Computed values

At the PW91 level, Cd10SeSTe8 in Pm, no. 6 shows a directionally averaged hole effective mass (harmonic mean) of 0.150 mₑ.
According to PBEsol, defect chalcopyrite ZnGa2Se4 in I-4, no. 82 has a directionally averaged hole effective mass (harmonic mean) of 0.266 mₑ and a highest phonon frequency at q = 0 for the cell used in the calculation of 253.6 cm⁻¹.
At the PBE+D3(BJ) level, W2S3Se in Cm, no. 8 shows a directionally averaged hole effective mass (harmonic mean) of 0.680 mₑ.
At the GLLB-SC level, InSe in R3m shows a directionally averaged hole effective mass (harmonic mean) of 0.180 mₑ. As measured, it has a hole mass of 0.73 m_e (3-layer polytype, in the basal plane, photoluminescence of acceptor levels).